First-principles data

As measured, ZrPd (Cm) has a formation enthalpy of -122.6 kJ/mol, or -0.6353 eV/atom (high-temperature mixing calorimetry at 1400 K). B33 ZrPd was studied in OFR2, where its ΔH_f equals -0.7 eV/atom.
Experiment gives CdSiP2 (I-42d) a formation enthalpy of -108.8 kJ/mol. Within optB88-vdW, cadmium silicon phosphide chalcopyrite is found to have a ΔH_f of -0.2 eV/atom.